DFT results

formula  space group  case  lab value  functional  remark  result
Sr2MgAl7  P-4m2  -  -  HSE06 hybrid DFT  -  formation energy -0.25 eV/atom
EuCa6  R-3  +1.2% equibiaxial strain in (0001)  -  DFT (PBEsol)  doubtful: the average over energy may be far from the value at the Fermi level itself, and can even change the other way  density of states within about 0.2 eV of the Fermi level 1.414 states/eV per atom
C10H34N4Na2O22P4  P-1  -  -  DFT (PBEsol)  doubtful: it includes the strain energy of another functional's geometry  formation energy -0.98 eV/atom
Ca2UP2O10  C2/m  -  -  HSE06 hybrid DFT  -  calculated band gap 4.13 eV
MoAu3  I4/mmm  -  -  DFT-LDA  -  magnetic moment 0.22 μB/atom
GaAlAs2  Cm  -  -  DFT-LDA  -  calculated band gap 0.85 eV
diniobium pentoxide (Nb2O5)  Pmma  -  Nb2O5 (C2/c): volume 11.91 Å³/atom (diffraction)  DFT (PBEsol)  -  volume 12.4 Å³/atom
Nb3WC2N2  P3m1  -  -  HSE06 hybrid DFT  doubtful: it includes the strain energy of another functional's geometry  formation energy -0.76 eV/atom
Cs3Cl2Br  P-6m2  uniaxial [0001] strain of +1.6%  -  DFT (PBEsol)  -  mean transverse strain -0.537 %
IrNi6Cu5  Immm  -  -  TM  -  density of states within about 0.4 eV of the Fermi level 1.142 states/eV per atom; spin polarisation near the Fermi level -19.63 %; largest spin moment on one atom 0.317 μB
BaPtO3  P63/mmc  -  -  r2SCAN meta-GGA  doubtful  hole mass (harmonic mean over directions) 2.000 m_e
Ca2OsBiO6  R-3  (0001) biaxial strain, ε_∥ = -3%, ε_⊥ = 0  -  DFT (PBEsol)  -  largest spin moment on one atom 1.903 μB; energy relative to the unstrained cell 29.06 meV/atom; mean in-plane stress, positive in tension -12.83 GPa
AgCO3  R-3c  -  -  OFR2  -  density of states within about 0.2 eV of the Fermi level 0.501 states/eV per atom
MgZn5Se2Te4  P3m1  +1.2% equibiaxial strain in (0001)  -  TASK  -  calculated band gap 2.11 eV
WNi2  I4/mmm  keeping the NbNi2 lattice  -  HSE06 hybrid DFT  -  density of states within about 0.2 eV of the Fermi level 0.208 states/eV per atom; mean Fermi velocity 3.354 10⁵ m/s; shear modulus (Hill average) 77.52 GPa; Young's modulus (Hill average) 206.9 GPa; elastic constant C11 251.0 GPa; elastic constant C12 213.6 GPa
AgInMnTe2  I-4m2  -  -  r2SCAN meta-GGA  -  magnetic moment 0.00 μB/atom
LuAlH6  R-3m  -  -  r2SCAN meta-GGA  doubtful  hole mass (harmonic mean over directions) 0.464 m_e
NdYIn2Al4  P4/mmm  -  -  r2SCAN meta-GGA  -  elastic constant C13 30.45 GPa; elastic constant C33 139.4 GPa; elastic constant C44 57.50 GPa; largest spin moment on one atom 3.130 μB; Poisson's ratio (Hill average) 0.176; longitudinal speed of sound in a polycrystal 5.101 km/s
Pb3Si  Pmma  -  -  HSE06 hybrid DFT  -  calculated band gap 0.00 eV
C7H4Cl2O  P2_1  at p = 4 GPa  C7H4Cl2O (P21) at ambient pressure: volume 12.56 Å³/atom (120 K, diffraction)  r2SCAN+D3(BJ)  -  volume 10.1 Å³/atom
TaNb4Ru5  P2/m  -  -  revTPSS  -  density of states within about 0.2 eV of the Fermi level 0.674 states/eV per atom
HfZr3P4  P3m1  -  -  DFT (PBEsol)  -  volume 18.0 Å³/atom
PuGa3  Pm-3m  -  -  PET-OMat-S (machine-learned potential)  -  volume 19.6 Å³/atom
Ca2AgBiS4  P2/m  -  -  r2SCAN meta-GGA  -  mean distance from the S site to its 6 nearest neighbours 2.842 Å